First-principles data

r²SCAN gives Bi2GeO5 (Cmc21, #36) a bulk modulus of 67 GPa.
r²SCAN gives L12 Cu3Au (Pm-3m) a bulk modulus of 161 GPa. Experiment gives it a bulk modulus of 152 GPa.
r²SCAN predicts that Zr2Ge (I4/mcm, #140) has a bulk modulus of 127 GPa.
r²SCAN gives Zr6C5 (C2/m, #12) a bulk modulus of 192 GPa.
r²SCAN predicts that SrNi9P5 (P63/mmc) has a bulk modulus of 172 GPa.
r²SCAN predicts that Ba2YPaO6 (Fm-3m) has a bulk modulus of 128 GPa.
r²SCAN predicts that HfZn5 (Cmmm, #65) has a bulk modulus of 106 GPa.
r²SCAN gives Ca2Pb3O8 (R-3m) a bulk modulus of 99 GPa.
r2SCAN+rVV10 predicts that SrNi2As2 (I4/mmm, #139) has a bulk modulus of 62 GPa.
r2SCAN+U predicts that La2ZnNiO6 (R-3, #148) has a bulk modulus of 175 GPa.
r²SCAN gives ZrNbAl6 (P4/mmm, #123) a bulk modulus of 122 GPa.
r2SCAN+rVV10 predicts that B2AsP (I-42d, #122) has a bulk modulus of 158 GPa.
r²SCAN gives ordered Hf0.5Ti0.5Ru (P4/mmm, #123) a bulk modulus of 217 GPa.
r²SCAN gives cubic SrTiO3 (Pm-3m) a bulk modulus of 190 GPa. Experiment gives it a bulk modulus of 174.1 GPa (adiabatic).
r²SCAN predicts that Hf2C (P42/mnm) has a bulk modulus of 186 GPa.
r²SCAN gives Fe2Co3 (I4/mmm) a bulk modulus of 202 GPa.
r²SCAN predicts that FeB-type titanium monoboride has a bulk modulus of 216 GPa.
r²SCAN predicts that InNbO3 (R-3, #148) has a bulk modulus of 29 GPa.
r²SCAN predicts that magnesium zirconium trioxide (MgZrO3) (R-3, #148) has a bulk modulus of 156 GPa.
r²SCAN predicts that Zr2Ag3 (P4/nmm) has a bulk modulus of 119 GPa.
r²SCAN predicts that Ti6Ga2H (Fm-3m, #225) has a bulk modulus of 128 GPa.
r2SCAN+rVV10 gives SrCuSF (P4/nmm, #129) a bulk modulus of 78 GPa.
r2SCAN+rVV10 gives BiMgNi2O6 (R3) a bulk modulus of 175 GPa.
r²SCAN predicts that YAlTe3 (Pnma, #62) has a bulk modulus of 25 GPa.